| formula | space group | lab value | method | ΔE_f [eV per atom] |
|---|---|---|---|---|
| KLuW₂O₈ | No. 15 | - | vdW-DF3-opt2 | -2.73 |
| CsGdHgSe₃ | No. 63 | - | LAK | -1.31 |
| ferroelectric NaNO₂ | - | formation enthalpy = -358.65 kJ/mol, or -0.92929 eV/atom (298 K) | BLYP | -0.86 |
| Y₂C electride | No. 166 | - | LAK | -0.30 |
| CaI₂ | No. 164 | formation enthalpy = -1.849 eV/atom (298 K) | MS2 | -1.71 |
| gamma-InSe | No. 160 | formation enthalpy = -118 kJ/mol (rhombohedral, 298 K) | MS2 | -0.48 |
| C15 SmRh₂ | - | formation enthalpy = -197 kJ/mol (by direct synthesis calorimetry) | AM05 | -0.66 |
| B2 ScAl | - | - | r2SCAN0 | -0.48 |
| rutile-type OsO₂ | - | formation enthalpy = -295.8 kJ/mol (298.15 K, solid-electrolyte emf with DSC heat capacity) | DFT (LDA) | -1.27 |
| CoGa₃ | No. 136 | formation enthalpy = -118 kJ/mol (give or take 0.023, by high-temperature direct synthesis calorimetry) | MS2 | -0.23 |
| Bi₂ZnB₂O₇ | No. 32 | - | B3LYP | -1.91 |
| HgCl₂ | No. 62 | formation enthalpy = -224.3 kJ/mol (298.15 K) | vdW-DF3-opt2 | -0.75 |
| AlB2-type UB₂ | - | formation enthalpy = -161.6 kJ/mol, or -0.5583 eV/atom (298 K) | MACE-MPA-0 (a learned potential that was trained on PBE), at its own relaxed structure and not DFT's | -0.59 |
| IrS₂ | No. 62 | formation enthalpy = -138 kJ/mol | OFR2 | -0.49 |
| IrGe | No. 62 | formation enthalpy = -66.21 kJ/mol, or -0.3431 eV/atom (direct synthesis calorimetry) | DFT-r2SCAN | -0.33 |
| D022 VNi3 | I4/mmm | - | BEEF-vdW, with its ensemble's spread | -0.22 |
| 211 MAX phase Ta₂AlC | - | - | PBE+D3 | -0.55 |
| spinel Sn₃N₄ | - | - | BEEF-vdW | 0.29 |
| Na₂In₂GeSe₆ | No. 9 | - | PBE+D3 | -0.67 |
| D022 TiAl₃ | No. 139 | formation enthalpy = -146.44 kJ/mol (298 K) | PBE+D3 | -0.41 |
| marcasite FeTe₂ | - | formation enthalpy = -17.2 kcal/mol, or -0.249 eV/atom (298 K) | vdW-DF2 | -0.01 |
| CsSc(SeO₃)₂ | No. 62 | - | MS2 | -1.83 |
| tetrahedrite Cu₁₂Sb₄S₁₃ | - | formation enthalpy = -929.8 kJ/mol (powder, 298 K, EMF with a Cu+ solid electrolyte) | optB86b-vdW | -0.26 |
| chalcopyrite CdSiAs₂ | - | formation enthalpy = -74.5 kJ/mol | vdW-DF3-opt2 | -0.10 |